Compound  Symmetry  Functional  Atomic volume [Å3/atom]  experiment
Y₂Ti₃O₉  P-3c1  DFT (r2SCAN)  11.8  -
BaNiP2  P21/c  DFT (r2SCAN)  22.0  -
ZrBrCl4  P-1  optB86b-vdW  29.4  -
FeNiBe₃  Cmcm  DFT (r2SCAN)  8.8  -
butter of antimony  P6₃/mmc  r²SCAN+D4  32.5  -
PtCdSn  F-43m  BEEF-vdW  23.0  -
LiAgTe  F-43m  r²SCAN+rVV10  23.7  -
K₂AuSb  Cmcm  r²SCAN+rVV10  32.9  -
TeSe5  C2  optB86b-vdW  26.5  -
KH  P63/mmc  r²SCAN+rVV10  22.1  KH (Fm-3m): volume 23.15 Å³/atom (diffraction)
Na₄BiInO₆  C2  hybrid DFT (HSE06)  12.7  -
lutetium(III) oxide  R-3c  DFT (r2SCAN)  13.6  Lu2O3 (I213): volume 14.02 Å³/atom (diffraction)
Mg₂Pt₃Al  P4/mmm  DFT (r2SCAN)  15.1  -
LuIr₃Be₂  P6/mmm  DFT (r2SCAN)  14.1  -
matlockite-type barium hydride bromide  -  r²SCAN+rVV10  24.9  volume 25.79 Å³/atom (diffraction)
Th₂Au₃N₂  I4/mmm  DFT (r2SCAN)  20.4  -
ThIrTe  Imm2  DFT (r2SCAN)  23.6  -
BaHoNi2O6  P4/mmm  DFT (r2SCAN)  10.9  -
SnO  Iba2  r²SCAN+rVV10  19.8  SnO (P4/nmm): volume 17.48 Å³/atom (diffraction)
CoNiP  P4/nmm  DFT (r2SCAN)  10.9  -
TiWSi  I4mm  DFT (r2SCAN)  14.9  -
YFeIr  Imma  DFT (r2SCAN)  17.3  -
KLiZnTe2  I-4m2  DFT (r2SCAN)  28.7  -
Li₂CdSnS₄  I-42m  DFT (r2SCAN)  22.7  Li2CdSnS4 (Pmn21): volume 22.48 Å³/atom (296 K, diffraction)